WReO<sub>6</sub> (space group I4/mmm, tetragonal) by PBEsol -> volume 13.6 Å³/atom
SnGeSi<sub>2</sub>O<sub>8</sub> (space group Pm, monoclinic) by rigid-ion Morse (force field) -> volume 9.5 Å³/atom
CaLa<sub>4</sub>CdSe<sub>8</sub> (space group I-4, tetragonal) by PBE (remark: doubtful) -> hole mass (harmonic mean over directions) 0.421 m_e
TaNbMo<sub>2</sub>P<sub>4</sub> (space group Amm2, orthorhombic) by r²SCAN -> energy of formation -0.85 eV/atom
ferroelectric LiTaO3 (space group R3c), +3.6% biaxial strain in the (0001) plane by PET-OMat-S (machine-learned potential) -> volume 11.4 Å³/atom; vs measured: unstrained LiTaO3 (R3c): volume 10.56 Å³/atom (diffraction)
Ga3AlP2As2 (space group Cm) by vdW-DF-C09 -> volume 22.0 Å³/atom
Nb2WVO8 (space group C2/m) by MACE-MPA-0 (machine-learned potential) (remark: not the ground state; doubtful: it relaxed to a cell whose proportions differ from the given one's by over 8%) -> lowest optical phonon at the zone centre (negative if imaginary) -111.5 cm⁻¹
Ta<sub>2</sub>O<sub>5</sub> (space group Pmm2, orthorhombic), +1% biaxial strain in the (001) plane by PBE -> volume 12.9 Å³/atom; vs measured: unstrained Ta2O5 (Pmmm): volume 12.73 Å³/atom (diffraction)
CoNiSi4 (space group R-3m), +1.5% uniaxial strain along [0001] by PBEsol -> lattice constant a 3.756 Å, lattice constant c 18.78 Å, density 4.992 g/cm³, mean distance to the nearest neighbour 2.302 Å, shortest distance from Ni to its first shell of neighbours 2.323 Å, longest distance from Ni to its first shell of neighbours 2.370 Å
In5Ga3Te3Se5 (space group Cm) by LDA -> volume 28.7 Å³/atom
Ca<sub>2</sub>AsCl (space group P3m1, trigonal), -1.5% biaxial strain in the (0001) plane by GW (G₀W₀@PBE) -> computed smallest direct gap 2.473 eV
NaZn<sub>2</sub>Ge<sub>2</sub> (space group I4/mmm, tetragonal), -1% uniaxial strain along [001] by PBEsol -> lowest optical phonon at the zone centre (negative if imaginary) 47.63 cm⁻¹
BiCuSeO (space group P4/nmm, tetragonal), at 10 GPa by PBEsol -> volume 15.4 Å³/atom
InSc<sub>3</sub>O<sub>6</sub> (space group Cm, monoclinic) by PBE -> hole mass (harmonic mean over directions) 2.789 m_e
PbZrO<sub>3</sub> (space group I4/m, tetragonal), on the lattice of PbTiO3 by r2SCANh -> computed smallest direct gap 2.995 eV
Ba<sub>2</sub>CdHgO<sub>4</sub> (space group Pmn2<sub>1</sub>, orthorhombic) by MACE-MPA-0 (machine-learned potential) -> volume 18.3 Å³/atom
PtSSe (space group P-1, triclinic), P-1 order with 62% unlike pairs by r2SCAN+rVV10 (remark: doubtful: it includes the strain energy of another functional's geometry) -> energy relative to the C2/m order -0.916 meV/atom
CrH2 (space group I4/mmm) by PBEsol -> net moment 0.00 μB/atom
Li2VOsO6 (space group R3) by PBEsol -> computed band gap 0.00 eV
BaPbSn<sub>2</sub>O<sub>6</sub> (space group P4/mmm, tetragonal), +1.6% biaxial strain in the (001) plane by PBE (remark: doubtful) -> hole mass (harmonic mean over directions) 1.242 m_e, energy relative to the unstrained cell 5.808 meV/atom
Re3Fe3Pt2 (space group Amm2), -4.5% uniaxial strain along [001], other dimensions held by PET-OMat-S (machine-learned potential) -> energy relative to the unstrained cell 31.63 meV/atom, uniaxial stress, positive in tension -18.86 GPa
Rh (space group Fm-3m) by PBE -> density of states within about 0.2 eV of the Fermi level 1.279 states/eV per atom, mean Fermi velocity 6.205 10⁵ m/s
TiSn<sub>3</sub>S<sub>7</sub>Te (space group R3m, rhombohedral), +1.5% biaxial strain in the (0001) plane by PBE -> lattice constant a 7.799 Å, lattice constant c 17.33 Å, density 4.125 g/cm³, mean distance to the nearest neighbour 2.556 Å, shortest distance from Te to its first shell of neighbours 2.938 Å, longest distance from Te to its first shell of neighbours 2.938 Å
HfWO<sub>4</sub> (space group Pc, monoclinic) by LDA -> energy of formation -3.04 eV/atom
hexagonal CsMgCl<sub>3</sub> by PBE -> lowest optical phonon at the zone centre (negative if imaginary) 30.05 cm⁻¹, mean electronic relative permittivity 2.624
ordered AlP<sub>0.375</sub>As<sub>0.625</sub> (space group Pm, monoclinic) by LDA (remark: doubtful: it includes the strain energy of another functional's geometry) -> energy of formation -0.51 eV/atom
Ca<sub>2</sub>CdZnO<sub>4</sub> (space group Pm, monoclinic) by PBE -> computed smallest direct gap 1.616 eV
ordered MoS<sub>0.25</sub>Se<sub>1.75</sub> (space group Pm, monoclinic), +2.4% uniaxial strain along [100], other dimensions held by rev-vdW-DF2 -> hole mass (harmonic mean over directions) 0.901 m_e, energy relative to the unstrained cell 6.168 meV/atom, uniaxial stress, positive in tension 3.865 GPa
BaAl<sub>2</sub> (space group Fd-3m, cubic) by PBE -> Poisson's ratio (Hill average) 0.203, longitudinal speed of sound in a polycrystal 4.553 km/s, transverse speed of sound in a polycrystal 2.780 km/s, elastic Debye temperature 308.3 K
β-NaS, +2% biaxial strain in the (0001) plane by r²SCAN -> lattice constant a 4.532 Å, lattice constant c 10.10 Å, density 2.036 g/cm³, mean distance to the nearest neighbour 2.530 Å, shortest distance from S to its first shell of neighbours 2.151 Å, longest distance from S to its first shell of neighbours 2.151 Å; vs measured: unstrained NaS (β, Li2O2 type, P63/mmc): density 2.05 g/cm³; unstrained NaS (P63/mmc): a = 4.494, c = 10.228 Å (X-ray rotation and powder photographs)
FeCoNi<sub>2</sub>B<sub>2</sub> (space group Fmm2, orthorhombic) by PBE -> computed band gap 0.00 eV
Sc2Nb2CN3 (space group R-3m) by PET-MAD-S 1.6 (machine-learned potential) -> lowest optical phonon at the zone centre (negative if imaginary) 123.5 cm⁻¹